At the MACE-MPA-0 (machine-learned potential) level, Hf₂ZnMgO₆ (R3) shows a volume per atom of 11.8 A^3/atom. Measurements on Ag (Fm-3m) find a volume of 16.87 Å³/atom (diffraction). At the PBE level, elemental silver (Cmcm) shows a volume per atom of 18.8 A^3/atom.